## beta-ZrSi(111) slab [No. 63]
r²SCAN results
r2SCAN molecular adsorption energy of CH4: -0.22 eV

## Sc3Mo4N8 [P63/mmc]
r²SCAN results
magnetic moment per atom: 0.00 μB/atom

## ZnV2O6 [Pbcn]
r2SCAN+rVV10 results
V/N: 9.9 Å^3/atom
experiment: ZnV2O6 (C2): volume = 11.07 Å³/atom (diffraction)

## GeO2 [Pbcn], (110) surface
r²SCAN results
specific surface energy: 1.23 J m⁻²

## Sr2ZrSiO6 [No. 225]
HSE06 results
theoretical minimum vertical gap between the valence and conduction bands: 5.43 eV
theoretical Eg (with SOC): 5.40 eV

## YAcSe3 [No. 63]
r2SCAN+rVV10 results
heat of formation: -2.32 eV atom⁻¹

## CoNi3Ge4(010) slab [No. 6], sites: 2
RPA, on RPBE's structures results
ΔE_ads of CO at the RPA level: -1.18 eV

## SnGe2I6 [No. 43]
HSE06 results
theoretical band gap: 2.42 eV

## BeCl2 [No. 160]
r2SCAN+rVV10 results
heat of formation: -1.46 eV atom⁻¹
experiment: BeCl2 (α): formation enthalpy = -490.4 kJ/mol (298 K)

## MgSnI4 [No. 164]
DD-r2SCANH with spin-orbit coupling results
theoretical band gap: 3.20 eV

## CuHgBeAlTe4 [No. 82]
r2SCAN+rVV10 results
V/N: 27.4 Å^3/atom

## AcRh2Ge [No. 63], slab: large
r²SCAN results
E_ads of H2O (r2SCAN): -0.93 eV
E_ads of NH3 (r2SCAN): -0.84 eV
adsorption energy of H2O relative to that of NH3 at the r²SCAN level: -0.090 eV

## Ir5Al4Si [No. 166]
r²SCAN results
heat of formation: -0.86 eV atom⁻¹

## Ce7O12 [No. 148]
r²SCAN results
particle elongation (Gibbs–Wulff construction): 1
equilibrium crystal shape (ECS) flatness: 1.09
average surface energy of the equilibrium crystal shape: 0.83 J m⁻²
E_form (5 nm NP): -3.637 eV atom⁻¹
Wulff crystal sphericity: 0.86

## Sr3Cu2Mo4O16 [P-4]
r2SCAN+U results
heat of formation: -2.24 eV atom⁻¹

## NiPt2Ag2 [No. 139]
r²SCAN results
heat of formation: -0.07 eV atom⁻¹

## Sr9Ti6O20(O2) [No. 10], (010)-oriented surface
r2SCAN+U results
VBM depth below vacuum: 3.09 eV

## HfAgAsO [No. 129]
r²SCAN results
D_calc: 9.95 g/cm³
energy above the convex hull of competing phases: 209 meV/atom
atomisation energy per atom: 5.27 eV atom⁻¹

## Sr2AuO3 [No. 12]
r2SCAN+rVV10 results
B0: 94 GPa

## scheelite-type BaMoO4 [I41/a], neutral O vacancy, O-rich
r2SCANh results
formation energy E_f: 5.17 eV

## NiPd4Pt8Al [No. 38]
r²SCAN results
theoretical band gap: 0.00 eV

## Bi2NiO6 [No. 162]
r2SCAN+U results
magnetic moment per atom: 0.00 μB/atom

## Cd2ZnSe3 [Imm2]
r2SCAN+rVV10 results
theoretical band gap: 1.18 eV
experiment: Cd2ZnSe3 (alloy, P63mc): band gap = 1.99 eV (295 K, photoluminescence)

## Sc4AlN3 [No. 63], V_Sc^{0}
r²SCAN results
total magnetic moment difference (cell with one vacancy minus perfect cell): -1.52 μ_B

## Fe12Co9Ge2C6 [No. 225]
PBEsol results
modulus of elasticity in shear: 136 GPa
modulus of elasticity in tension: 351 GPa

## Ca4HfC9 [Im-3m]
r²SCAN results
modulus of elasticity in shear: 74 GPa
modulus of elasticity in tension: 187 GPa

## ordered Ta0.5Nb0.5O2 [No. 4]
r²SCAN results
modulus of elasticity in shear: 102 GPa
modulus of elasticity in tension: 267 GPa

## Nb2Se [C2/m]
r²SCAN results
magnetic moment per atom: 0.00 μB/atom

## VMo(310) slab [No. 221]
r²SCAN results
specific surface energy: 3.21 J m⁻²

## ternary skutterudite Co2Ge3Te3
rev-vdW-DF2 results
heat of formation: -0.22 eV atom⁻¹

## SrCa2N2(011) slab [No. 73]
r2SCAN+U results
specific surface energy: 0.88 J m⁻²

## ErPdAs [No. 216]
r²SCAN results
heat of formation: -1.23 eV atom⁻¹